{"compound": "Bi2Te3", "space_group": "R-3m", "method": "PBE+D3(BJ)", "atomic volume [A^3/atom]": 33.6, "measured": "volume 33.95 Å³/atom (diffraction)"}
{"compound": "Hg2MnO6Re", "space_group": "Fm-3m", "method": "r2SCAN meta-GGA", "remark": "not the ground state", "atomic volume [A^3/atom]": 12.1}
{"compound": "HfO3Pb", "space_group": "Pnma", "method": "MACE-MPA-0 (machine-learned potential)", "remark": "doubtful", "atomic volume [A^3/atom]": 14.2, "measured": "HfO3Pb (Pbam): volume 14.10 Å³/atom (100 K, diffraction)"}
{"compound": "ordered ZrGe0.5Si1.5N4", "space_group": "Pm", "method": "DFT (PBEsol)", "atomic volume [A^3/atom]": 12.7}
{"compound": "Sn2SSe3", "space_group": "Pm", "method": "rev-vdW-DF2", "atomic volume [A^3/atom]": 26.0}
{"compound": "CoAg3", "space_group": "Pm-3m", "method": "EAM (force field)", "remark": "not the ground state", "atomic volume [A^3/atom]": 15.6}
{"compound": "Br6Cs2KRb3", "space_group": "Cmmm", "method": "DFT-LDA", "atomic volume [A^3/atom]": 32.6}
{"compound": "Ti3SnO8", "space_group": "P3m1", "method": "MACE-MPA-0 (machine-learned potential)", "atomic volume [A^3/atom]": 26.1}
{"compound": "β-Ge3N4", "space_group": "P63/m", "method": "DFT-LDA", "atomic volume [A^3/atom]": 11.9}
{"compound": "BrCl9I2Li12", "space_group": "C2/m", "method": "PBE+D3(BJ)", "atomic volume [A^3/atom]": 17.9}
{"compound": "ordered Al0.5Ga0.5P", "space_group": "P-4m2", "method": "GFN1-xTB (tight binding)", "atomic volume [A^3/atom]": 21.9}
{"compound": "ordered Ga0.5Al0.5Sb0.5As0.5", "space_group": "Pm", "method": "PBE+D3(BJ)", "atomic volume [A^3/atom]": 26.0}
{"compound": "Ge2Pd2Sr", "space_group": "I4/mmm", "method": "r2SCAN meta-GGA", "atomic volume [A^3/atom]": 19.9}
{"compound": "Ba2O6SnTa", "space_group": "Fm-3m", "method": "DFT (PBE)", "atomic volume [A^3/atom]": 15.6}
{"compound": "Al4P2NAs", "space_group": "Pm", "method": "PET-OMat-S (machine-learned potential)", "atomic volume [A^3/atom]": 18.5}
{"compound": "claudetite I (As2O3)", "method": "MACE-MPA-0+D3(BJ) (machine-learned potential)", "atomic volume [A^3/atom]": 16.5, "measured": "volume 16.34 Å³/atom (298 K, diffraction)"}
{"compound": "MgCdSn2O6", "space_group": "Pmc21", "method": "DFT (PBE)", "atomic volume [A^3/atom]": 12.1}
{"compound": "SSeTe4Zn6", "space_group": "P-4m2", "method": "DFT (PBEsol)", "atomic volume [A^3/atom]": 25.4}
{"compound": "MoReS4", "space_group": "C2/m", "method": "r2SCAN+D3(BJ)", "atomic volume [A^3/atom]": 17.7}
{"compound": "Al2CoCu3", "space_group": "R-3m", "method": "DFT (PBEsol)", "atomic volume [A^3/atom]": 14.3}
{"compound": "Co6Si6Zr", "space_group": "P6/mmm", "method": "PET-OMat-S (machine-learned potential)", "atomic volume [A^3/atom]": 12.1}
{"compound": "Al2GaO6Sc", "space_group": "R3", "method": "DFT (PBEsol)", "atomic volume [A^3/atom]": 9.5}
{"compound": "BaBiHfSb", "space_group": "R3m", "method": "DFT (PBE)", "atomic volume [A^3/atom]": 33.4}
{"compound": "AlAs2B3N2", "space_group": "Imm2", "method": "r2SCAN meta-GGA", "atomic volume [A^3/atom]": 15.6}